DFT results

At the MS1 level, Al4N3P in P3m1 shows a V/N of 13 Å^3/atom. According to PBEsol, Ba3SnO4 in I4/mmm has a V/N of 19 Å^3/atom. At the LDA level, MoGe in Pm-3m shows a V/N of 14 Å^3/atom. At the r2SCAN level, Ti2V in Cmcm shows a V/N of 16 Å^3/atom. According to r2SCAN, Fr2TlInI6 in Fm-3m has a V/N of 49 Å^3/atom. At the PBEsol+D3 level, RbAgH2Cl4 in I222 shows a V/N of 22 Å^3/atom. According to B3LYP, Cu2SiS3 in Cmc2_1 has a V/N of 19 Å^3/atom. At the PBEsol level, Ir2SbAsSe2 in P21 shows a V/N of 19 Å^3/atom. At the PET-OMat-S (machine-learned potential) level, ordered CdS0.25Te0.75 in P3m1 shows a V/N of 34 Å^3/atom. According to r2SCAN, WPd2 in Immm has a V/N of 15 Å^3/atom. At the MACE-MPA-0 (machine-learned potential) level, CrAl3 in I4/mmm shows a V/N of 14 Å^3/atom. At the LDA level, ordered Hg0.25Mg0.75S in P-4m2 shows a V/N of 23 Å^3/atom. According to PET-MAD-S 1.6 (machine-learned potential), SrSnO3 in C2/m has a V/N of 15 Å^3/atom. When SrSnO3 (Pnma) is measured, the volume is 13.07 Å³/atom (diffraction). According to r2SCAN, Li3Ag2AuF6 in C2/m has a V/N of 12 Å^3/atom. According to LDA, Sc3CoAl3Ge2 in P-62m (+1.5% biaxial strain in the (10-10) plane) has a V/N of 16 Å^3/atom. At the mBEEF level, K2SF4Cl2 in I4/m shows a V/N of 22 Å^3/atom. According to PET-OMat-S (machine-learned potential), TaIr2Ni in P4/mmm has a V/N of 14 Å^3/atom. At the PBEsol+D3 level, Al3NP2 in Imm2 shows a V/N of 16 Å^3/atom. At the EAM (force field) level, NiPt5Fe2 in I4/mmm (-3.6% biaxial strain in the (001) plane) shows a V/N of 13 Å^3/atom. According to HSE06, MgPt2In in Pmm2 has a V/N of 17 Å^3/atom. At the PET-MAD-S 1.6 (machine-learned potential) level, LiAuH2 in R-3m (under uniaxial strain of -1.5% in the [0001] direction) shows a V/N of 11 Å^3/atom. According to AM05, RhPtAs in F-43m has a V/N of 16 Å^3/atom. According to r2SCAN+D3(BJ)-ATM, VNb2TaC4 in Pmmm has a V/N of 11 Å^3/atom. According to PET-MAD-S 1.6 (machine-learned potential), La2PdGe in Amm2 has a V/N of 27 Å^3/atom.